Ba2Mn(HPO4)2(H2PO4)2 (P21/c): theory against experiment

Volume: experiment: 11.32 Å³/atom (173 K, diffraction) | calculated: r2SCAN+U 11.35 Å³/atom; r2SCAN+U+rVV10 11.12 Å³/atom